LaAu2Al3 (C2/m, no. 12) / r2SCAN / formation energy per atom -0.7 eV atom⁻¹
Na4Y3AsS8 (R-3m, no. 166) / r2SCAN / formation energy per atom -1.7 eV atom⁻¹
AuSb2As (R-3m, no. 166) / r2SCAN / formation energy per atom 0.0 eV atom⁻¹
As8Se9 (R-3m, no. 166) / r²SCAN+rVV10 / formation energy per atom -0.1 eV atom⁻¹
Y6ZnIn5 (Cmmm, no. 65) / r2SCAN / formation energy per atom -0.6 eV atom⁻¹
Cr(OH)F (P212121, no. 19) / r²SCAN+U / formation energy per atom -1.9 eV atom⁻¹
Ca2Sb (P4/nmm) / r²SCAN+rVV10 / formation energy per atom -1.0 eV atom⁻¹
Zr2Mn7 (Cm, no. 8) / r2SCAN / formation energy per atom 0.0 eV atom⁻¹
LiSmSn (P63mc, no. 186) / r2SCAN / formation energy per atom -0.8 eV atom⁻¹
Sr8Ag2N (C2/m, no. 12) / r²SCAN+rVV10 / formation energy per atom -0.2 eV atom⁻¹
LaZn4 (I4/mmm, no. 139) / r2SCAN / formation energy per atom -0.4 eV atom⁻¹ [observed: LaZn4 (Cmcm): formation enthalpy = -162 kJ/mol (powder, 298 K, solution calorimetry in liquid tin)]
Y5Rh (C2/m) / r2SCAN / formation energy per atom -0.3 eV atom⁻¹
LiPTeO5 (P-1, no. 2) / r2SCAN / formation energy per atom -2.0 eV atom⁻¹
Tl2ZnBr8 (C2/m, no. 12) / r²SCAN+rVV10 / formation energy per atom -0.6 eV atom⁻¹
CaAu6Al (P4/mmm, no. 123) / r2SCAN / formation energy per atom -0.4 eV atom⁻¹
ScPd4Al3 (R-3m, no. 166) / r2SCAN / formation energy per atom -0.9 eV atom⁻¹
ScCu5Zn7 (Imm2, no. 44) / r2SCAN / formation energy per atom -0.2 eV atom⁻¹
Sc2Mg2Zn15 (R-3m) / r2SCAN / formation energy per atom -0.2 eV atom⁻¹
Pd2US4 (I41/a, no. 88) / r2SCAN / formation energy per atom -1.0 eV atom⁻¹
Sc3Zr2NbN6 (C2/m) / r2SCAN / formation energy per atom -2.0 eV atom⁻¹
Eu2ZnN2 (I4/mmm, no. 139) / r2SCAN / formation energy per atom -0.9 eV atom⁻¹
Sr6Ag5Zn (Cmmm, no. 65) / r2SCAN / formation energy per atom -0.2 eV atom⁻¹
Sr2MnPtO6 (I4/m) / r²SCAN+U / formation energy per atom -2.1 eV atom⁻¹
Co2FePaO6 (R3, no. 146) / r²SCAN+U / formation energy per atom -2.2 eV atom⁻¹
Ag2TiTe3 (P21/m) / r²SCAN+rVV10 / formation energy per atom -0.4 eV atom⁻¹
YAuOSe (Cmme, no. 67) / r2SCAN / formation energy per atom -2.1 eV atom⁻¹
ScFe3Co8Ga4 (R-3m) / r2SCAN / formation energy per atom -0.3 eV atom⁻¹
ZrTiTe (Pnma, no. 62) / r2SCAN / formation energy per atom -0.7 eV atom⁻¹
ScPt5B (P4/mmm, no. 123) / r2SCAN / formation energy per atom -0.7 eV atom⁻¹
SnV6O12 (R-3, no. 148) / r²SCAN+U / formation energy per atom -2.4 eV atom⁻¹
Pd8BiP2 (C2/m, no. 12) / r2SCAN / formation energy per atom -0.4 eV atom⁻¹
Cs4U3Si4O17 (Cm, no. 8) / r²SCAN+U / formation energy per atom -3.1 eV atom⁻¹